DFT results

r²SCAN gives Au2PtZn4 (space group R-3m) an average volume per atom of 16.2 Å³ per atom.
MS-PBEl predicts that ZnSnBi₂ (space group I4̄2d, no. 122) (uniaxial strain ∥ [001]: +1.5%, transverse dimensions constant) has a density of states N(E) averaged over approximately EF ± 0.2 eV of 0.111 states/eV per atom.
BEEF-vdW predicts that Li₂SnGeSe₂S₂ (space group Cm, no. 8) (remark: doubtful: the cell and its end members may not have kept one structure) has a formation energy referenced to the Cm phases of Li₂SnGeS₄ and Li₂SnGeSe₄ of 3.704 meV atom⁻¹.
HSE12s gives Zr3Rh2In3 (space group P-62m) a calculated band gap of 0.00 eV.
GGA-PBEsol gives La₂AuGe (space group Fm3̄m, no. 225) a bulk modulus B of 70 GPa.
PET-OMAD-S (machine-learned potential) predicts that Mg₆Ga₃Si₂Ge (space group C2, no. 5) (biaxial ε∥ = -2.4%, (001) plane) has an E(ε) − E(0) of 8.825 meV atom⁻¹ and an average in-plane stress (σxx + σyy)/2 (tensile > 0) of -3.207 GPa.
r²SCAN predicts that rock-salt GaP (space group Fm3̄m, no. 225) has a density of 4.998 g cm⁻³, an average nearest-neighbour interatomic distance of 2.558 angstrom, an a of 5.115 angstrom and a shortest interatomic distance involving Ga of 2.558 angstrom. Measurements on GaP (zincblende, F-43m) find a density of 4138 kg/m³ (298 K).
PET-OMat-S (machine-learned potential) gives ordered Cs₀.₇₅Rb₀.₂₅Cl (space group Cmmm, no. 65) (remark: without LO-TO splitting) a maximum zone-center phonon frequency (no LO-TO splitting) of 135 cm^-1.
r²SCAN predicts that BaRhAsO₆ (space group P312, no. 149) has an average volume per atom of 14.3 Å³ per atom.
TM predicts that Cs₂AcLaS₄ (space group P2/m, no. 10) (remark: doubtful) has a me* of 0.54 m_e.
GGA-PBEsol predicts that ordered Sn₀.₅Ge₀.₂₅Si₀.₂₅ (space group R3m, no. 160) has a GH of 33.76 GPa, a Hill-averaged Young's modulus of 84.59 GPa, an elastic constant C11 of 106.9 GPa, an elastic constant C12 of 35.25 GPa, an elastic constant C13 of 29.17 GPa and an elastic constant C33 of 112.1 GPa.
HSE predicts that ZrAuZnSn (space group Pmmm, no. 47) has a calculated band gap of 0.00 eV.
HSE gives GdCuMnGe₂ (space group I4̄m2, no. 119) an average volume per atom of 18.2 Å³ per atom.
LDA predicts that InGaAl2Sb4 (space group I-4) (remark: doubtful: it includes the strain energy of another functional's geometry) has a formation energy of -0.15 eV/atom.
GGA-PBEsol predicts that Na₂CaMgAs₂ (space group P4̄m2, no. 115) (remark: doubtful) has a mean clamped-ion dielectric constant of 7.730 and a static refractive index n(0) averaged over directions of 2.780.
GGA-PBEsol predicts that LiZnP (space group P6₃mc, no. 186) has an average volume per atom of 14.7 Å³ per atom. In the lab, LiZnP (F-43m) shows a volume of 16.08 Å³/atom (diffraction).
LDA gives RbMgAgTe₂ (space group I4̄m2, no. 119) (remark: without LO-TO splitting) a maximum zone-center phonon frequency (no LO-TO splitting) of 262 cm^-1.
GGA-PBEsol gives CdMg₄S₄Se (space group I4̄m2, no. 119) (biaxial ε∥ = -4.5%, (110) plane) a lowest q = 0 optical phonon frequency ν_opt (minus sign if imaginary) of 47.20 cm^-1, a mean clamped-ion dielectric constant of 4.694 and a static refractive index n(0) averaged over directions of 2.166.
rVV10 gives Ta₂CSeTe (space group Cm, no. 8) a density of states N(E) averaged over approximately EF ± 0.4 eV of 0.227 states/eV per atom.
r2SCAN+SOC predicts that GaB₄As₄Sb (space group Imm2, no. 44) (cell parameters taken from GaB₄P₄Sb) (remark: doubtful: the gap is so narrow that the bands may be crossed or inverted) has a calculated lowest direct bandgap of 0.039 eV.
GGA-PBEsol predicts that Sr₂ZnIn₃ (space group Cm, no. 8) has a lowest q = 0 optical phonon frequency ν_opt (minus sign if imaginary) of 64.43 cm^-1, an electron-phonon coupling constant λ of 0.316 and an electronic mean free path at room temperature of 8.079 nm.
r2SCAN+SOC predicts that TaPd₆Sb (space group P4/mmm, no. 123) has a formation energy of -0.40 eV/atom.
PET-MAD-S 1.6 (machine-learned potential) gives w-BN a lattice thermal conductivity at room temperature, averaged over x, y and z of 667.2 W/m·K, a lattice contribution to the thermal conductivity normal to the c axis at room temperature of 678.5 W/m·K, a lattice thermal conductivity κL along c at room temperature of 644.5 W/m·K and a mean phonon thermal conductivity κph at room temperature, excluding phonon-isotope scattering of 1184 W/m·K. Measurements on BN (cubic, F-43m) find a thermal conductivity of 6 W/(cm K) (polycrystal). Measurements on BN (h-BN, P63/mmc) find a thermal conductivity of 602 W/(m K) (in the basal plane, 298 K, trilayer, uncertainty 247). Measurements on BN (hexagonal (α-BN), P63/mmc) find a thermal conductivity of 2.9 W/(m K) (along c).
GGA-PBEsol predicts that Zr₄AsO₂S (space group P6̄m2, no. 187) has a formation energy of -1.88 eV/atom.
PBE0@PBE predicts that RbLaSe₂ (space group R3̄m, no. 166) has a calculated lowest direct bandgap of 4.150 eV.
r2SCAN+D3(BJ) predicts that AsN₂F₅ (space group Immm, no. 71) has a density of 2.626 g cm⁻³, an average nearest-neighbour interatomic distance of 1.568 angstrom, an a of 3.779 angstrom, a unit-cell edge length b of 7.821 angstrom, a c of 8.468 angstrom and a mean distance between the arsenic site and the 6 closest atoms of 1.759 angstrom.
HSE gives CaBi₂SnO₆ (space group R3, no. 146) a calculated band gap of 4.33 eV.
PET-OMAD-S (machine-learned potential) gives Pd2Cu2InSn (space group I4mm) a lowest q = 0 optical phonon frequency ν_opt (minus sign if imaginary) of 85.49 cm^-1.
rSCAN predicts that TiGe₂ (space group P6₂22, no. 180) has a calculated band gap of 0.00 eV. In experiments on TiGe2 (Fddd), the band gap is 0 eV (metallic, no gap).
HSE gives Rb₂N₃I (space group P4/mbm, no. 127) a calculated band gap of 5.12 eV.
HSE gives Sc2ZrZn (space group P4/mmm) (remark: doubtful: the average over energy may be far from the value at the Fermi level itself, and can even change the other way) a density of states N(E) averaged over approximately EF ± 0.2 eV of 0.739 states/eV per atom.
GGA-PBEsol gives CsKTl₂Pb₂ (space group P4mm, no. 99) a bulk modulus B of 14 GPa.